{"compound": "anatase-type ZrO2", "space_group": "I41/amd", "system": "on the lattice of SnO2", "method": "GGA-PBEsol", "remark": "without LO-TO splitting", "top optical phonon [cm-1]": 621, "experiment": "unstrained ZrO2 (monoclinic, P21/c): highest zone-centre phonon 753 cm⁻¹ (powder, Raman spectroscopy)"}
{"compound": "ordered Zr₀.₅Hf₀.₅N", "space_group": "P4/mmm, tetragonal", "method": "r²SCAN", "elastic Debye temperature [K]": 574.1}
{"compound": "α-PbF2", "space_group": "Pnma", "method": "r²SCAN", "remark": "without LO-TO splitting", "top optical phonon [cm-1]": 356, "experiment": "PbF2 (Fm-3m): highest zone-centre phonon 257 cm⁻¹ (300 K, Raman scattering)"}
{"compound": "TaW2N3", "space_group": "P-6m2", "system": "-1% uniaxial strain along [0001]", "method": "CHGNet 0.3.0 (machine-learned potential)", "volume [Å³/atom]": 11}
{"compound": "InGaAl2Sb4", "space_group": "P3m1", "system": "P3m1 order with 30% unlike pairs", "method": "PBEsol+D3(BJ)", "remark": "doubtful: it includes the strain energy of another functional's geometry", "energy of formation [eV/atom]": 0.0}
{"compound": "ordered AlP₀.₅Sb₀.₅", "space_group": "R3m, rhombohedral", "system": "pressurized to 2 GPa", "method": "r²SCAN", "lattice constant a [Å]": 4.074, "lattice constant c [Å]": 20.09, "density [g/cm³]": 3.564, "mean distance to the nearest neighbour [Å]": 2.432, "shortest distance from Sb to its first shell of neighbours [Å]": 2.570, "longest distance from Sb to its first shell of neighbours [Å]": 2.633}
{"compound": "Al₃PAs₂", "space_group": "I4̄m2, tetragonal", "method": "GGA-PBE", "static permittivity": 11}
{"compound": "BiSi3", "space_group": "Im-3m", "method": "WC", "density of states within about 0.2 eV of the Fermi level [states/eV per atom]": 0.543}